r2SCAN gives ordered InAs0.5P0.5(11-20) surface (P3m1, no. 156) (4.2 Å thick film) an IP of 5.67 eV.

LDA gives rock-salt yttrium nitride (remark: doubtful: the gap is so narrow that the bands may be crossed or inverted) a calculated VBM–CBM gap of 0.10 eV. In the lab, it shows a band gap of 1.5 eV.

PBE predicts that PtBaSb(11-20) surface (P-6m2, no. 187) (9.1 Å thick film) has an electronic density of states near the Fermi level (within about 0.2 eV) of 0.807 states/eV per atom.

PET-MAD-S 1.6 (machine-learned potential) gives Ga2InAs3 (I-4m2, no. 119) a G_Hill of 34.62 GPa, an aggregate Young's modulus Y (VRH) of 87.02 GPa, a Poisson's ratio (Voigt–Reuss–Hill average) of 0.257, a vL (polycrystal) of 4.434 km s⁻¹, a S-wave velocity of the polycrystalline material of 2.537 km s⁻¹ and a Debye temperature from elastic constants of 288.4 K.

r2SCAN+rVV10 gives orthorhombic ruthenium diboride(1 0 0) surface (7.1 Å thick film) (remark: doubtful: it includes the strain energy of another functional's geometry) a surface energy σ of 3.03 J m-2.

PBEsol predicts that δ-molybdenum mononitride (P63mc, no. 186) has an electronic density of states near the Fermi level (within about 0.4 eV) of 0.409 states/eV per atom.

PBEsol predicts that SnHfO4 (Cmmm, no. 65) has a length of lattice vector a of 6.784 angstrom, a lattice parameter b of 6.836 angstrom, a c-axis length of 3.199 angstrom, a density of 8.086 g/cc, a ⟨dNN⟩ of 2.074 angstrom and a shortest interatomic distance of 2.071 angstrom.

PBEsol gives Se substituting for N in AlN (F-43m) (1 in 27) (remark: doubtful: it includes the strain energy of another functional's geometry) a substitutional energy of 5.00 eV.

PBE gives β-Y2Si2O7 (C2/m) a length of lattice vector a of 6.917 angstrom, a lattice parameter b of 9.065 angstrom and a c-axis length of 4.780 angstrom. Experimentally, Y2Si2O7 (C2/m) has a = 6.875, b = 8.97, c = 4.721 Å (powder diffraction, on the paper's own axes).

LDA gives a neutral native Ga interstitial (Ga_i) in ordered Ga0.5Al0.5N (P3m1, no. 156) (36-site supercell) a calculated widest gap in the density of states around EF of 1.779 eV and a calculated E_gap (HOMO-LUMO) of 0.000 eV.

PBEsol predicts that a neutral In-on-Ga antisite in InGaO3 (R-3) (40-atom cell, from the pure elements) has an E_f of 1.03 eV.

LDA predicts that CrLi2O3 (Cc, no. 9) has an electronic density of states near the Fermi level (within about 0.4 eV) of 0.372 states/eV per atom, a spin polarization near the Fermi level of 98.14 % and a max. atomic spin moment ms of 1.912 Bohr magnetons.

PET-OMat-S (machine-learned potential) predicts that a neutral native N interstitial (N_i) in wurtzite boron nitride (boron-rich, 36 atoms/cell) has an E_f of 10.85 eV.

MS2 predicts that C40 tungsten disilicide(0001) surface (11.0 Å thick film) has a WF of 4.33 eV. As measured, WSi2 (I4/mmm) has a work function of 4.7 eV (300 K).

PET-OMat-S (machine-learned potential) gives the (100) surface of HfZrO4 (P21) (15.1 Å film) a surface energy σ of 1.68 J m-2.

r2SCAN predicts that V3W2NbC3 (R3, no. 146) has an electronic density of states near the Fermi level (within about 0.4 eV) of 0.463 states/eV per atom and a NbVC–WVC mixing energy (P3m1 endmembers as reference) of -11.44 meV per atom.